First-principles data

| crystal | space group | system | theory | remark | result | observed |
|---|---|---|---|---|---|---|
| ReNCl4 (rhenium nitride tetrachloride) | I4, no. 79 | 2 GPa | HISS | - | calculated band gap 2.2 eV | - |
| Pb2SnSSe2 | P-3m1, no. 164 | biaxially strained by +1% in the (10-10) plane | r2SCAN | - | volume 28 Å³/atom | - |
| Ca2Ge3O8 | C2/m, no. 12 | - | PBEsol | - | volume 12 Å³/atom | - |
| LuSbO4 | Cmmm, no. 65 | - | r2SCAN | doubtful | hole mass (harmonic mean over directions) 1.198 m_e | - |
| thortveitite-type yttrium disilicate | - | - | TASK | - | calculated smallest direct gap 7.345 eV | - |
| CdO (cadmium oxide) | I4/m, no. 87 | uniaxial strain ∥ [100]: +3.6%, transverse dimensions constant | PET-OMAD-S (machine-learned potential) | without LO-TO splitting | highest zone-center phonon frequency 494 cm-1 | unstrained CdO (rocksalt, Fm-3m): highest zone-centre phonon 262 cm⁻¹ (infrared measurements) |
| LiCa2NTe | P4/mmm, no. 123 | - | PBEsol | - | formation energy -1.2 eV/atom | - |
| InSiCN | P3m1, no. 156 | - | PBEsol | - | volume 13 Å³/atom | - |